Calculated properties

Calculations on B1 Rh6 Sc2 (No. 225) with LAK yield a computed band gap of 0.00 eV.
With optB88-vdW, we obtain for Br4 Ge1 Pb1 (No. 12) (remark: doubtful: it includes the strain energy of another functional's geometry) an energy of formation of -1.02 eV per atom.
With r2SCAN, we obtain for Cd2 Mg1 Sn2 Te5 (No. 166) a density of states within about 0.2 eV of the Fermi level of 0.089 states/eV per atom, a shear modulus (Hill average) of 23.38 GPa, a Young's modulus (Hill average) of 60.48 GPa, an elastic constant C11 of 80.16 GPa, an elastic constant C12 of 31.28 GPa and an elastic constant C13 of 35.06 GPa.
Calculations on Cd1 Ge1 O6 Te1 (No. 163) with MACE-MPA-0 (machine-learned potential) yield a bulk modulus of 115 GPa.
With r2SCAN, we obtain for Cu3 V1 (No. 194) (remark: not the ground state) a Poisson's ratio (Hill average) of 0.338, a longitudinal speed of sound in a polycrystal of 4.996 km/s, a transverse speed of sound in a polycrystal of 2.471 km/s and an elastic Debye temperature of 356.9 K.
Calculations on Hf1 O8 V2 Zr1 (No. 89) with PET-OMat-S (machine-learned potential) (remark: without LO-TO splitting) yield a top optical phonon of 727 cm⁻¹.
Calculations on Si (No. 223) with OFR2 (remark: doubtful: the k-mesh, or the interpolation on it, may be too coarse) yield a density of states within about 0.2 eV of the Fermi level of 0.471 states/eV per atom.
Calculations on Ba1 Co1 O6 Sc1 (No. 149) with r2SCAN yield a computed band gap of 0.00 eV.
With PBEsol, we obtain for CaMoN2 (Pmmn) (remark: without LO-TO splitting) a top optical phonon of 782 cm⁻¹.
With r2SCAN, we obtain for Pb1 Se7 Te1 Zn7 (No. 156) a computed smallest direct gap of 1.205 eV.
Calculations on MgNbRh2 (Fm-3m) (on the lattice of MgNbFe2) with HSE06 yield a computed band gap of 0.00 eV.
With SCAN, we obtain for As4 Hg2 Pb1 Si1 (No. 121) a density of states within about 0.2 eV of the Fermi level of 0.211 states/eV per atom.
Calculations on Fe1 Mn1 Sn1 (No. 62) with r2SCAN (remark: doubtful) yield a bulk modulus of 97 GPa.
With r2SCAN, we obtain for Co1 Hf3 Ni2 Si3 (No. 156) (remark: doubtful: the average over energy may be far from the value at the Fermi level itself, and can even change the other way) a density of states within about 0.2 eV of the Fermi level of 0.521 states/eV per atom.
With HSE06, we obtain for Ca1 F4 Sr1 (No. 63) a computed smallest direct gap of 7.449 eV.
With rMS-RPBEl, we obtain for Cu1 Pt7 (No. 225) a density of states within about 0.2 eV of the Fermi level of 1.124 states/eV per atom.
With PBEsol, we obtain for La3 Mg1 S1 (No. 47) a lowest optical phonon at the zone centre (negative if imaginary) of 51.11 cm⁻¹.
With HSE12, we obtain for Pb1 Rb2 Se2 (No. 72) (with the lattice vectors of Rb2PbTe2) a computed smallest direct gap of 2.315 eV.
Calculations on a nanosheet of B3 Ga1 N2 P2 (uniaxially strained in-plane by -1%, normal to a shortest lattice vector) with vdW-DF3-opt2 (remark: doubtful) yield an electron affinity of 3.75 eV.
Calculations on Co1 Fe1 Ti2 (No. 123) with r²SCAN+SOC yield a net moment of 0.23 μB per atom.
With PBEsol, we obtain for Mg2 S7 Zn5 (No. 160) (remark: without LO-TO splitting) a top optical phonon of 406 cm⁻¹.
With r2SCAN, we obtain for Cs2 Cu2 Hf1 Se4 (No. 21) (remark: doubtful) a hole mass (harmonic mean over directions) of 2.200 m_e.
With MACE-MPA-0 (machine-learned potential), we obtain for As1 In4 N1 P2 (No. 156) a shear modulus (Hill average) of 23.95 GPa, a Young's modulus (Hill average) of 63.92 GPa, an elastic constant C11 of 101.4 GPa, an elastic constant C12 of 54.06 GPa, an elastic constant C13 of 39.33 GPa and an elastic constant C33 of 110.8 GPa.
With rev-vdW-DF2, we obtain for Se2 Ti1 (No. 186) (ε_biax = -3% in the (0001) plane) a computed band gap of 0.00 eV. Experiment gives unstrained Se2 Ti1 (P-3m1) a band gap of 0.07 eV.
With LDA, we obtain for Ag1 Li2 S3 Se1 Ta1 (No. 8) (Cm-type order, 50% pairs of dissimilar atoms) (remark: doubtful: it includes the strain energy of another functional's geometry) an energy relative to the Cm order with 100% unlike pairs of 177.9 meV/atom.
With PBEsol, we obtain for In1 Mg1 Sb1 Sn1 (No. 99) (uniaxial strain ∥ [001]: +0.75%) (remark: doubtful) a density of states within about 0.2 eV of the Fermi level of 0.423 states/eV per atom and a mean Fermi velocity of 9.367 10⁵ m/s.
Calculations on Br5 Cl1 Hf1 Rb2 (No. 107) with PBEsol yield an energy of formation of -1.83 eV per atom.
With PBEsol, we obtain for Pb2AlNbO6 (Fm-3m) (on the lattice of Ba2AlNbO6) a bulk modulus of 152 GPa.
Calculations on CClSb (I4mm) (at 1.5 GPa) with rVV10 yield an elastic constant C44 of -4.75 GPa.
Calculations on Co4 Fe4 Ge3 Si1 (No. 6) with r2SCAN yield a net moment of 1.22 μB per atom.
Calculations on C2 O4 Sn1 (No. 15) (ε_biax = -0.5% in the (001) plane) with r²SCAN+rVV10 (remark: doubtful) yield a hole mass (harmonic mean over directions) of 1.557 m_e.
Calculations on Ti3NiS6 (R-3) with PBEsol yield a density of states within about 0.2 eV of the Fermi level of 0.361 states/eV per atom.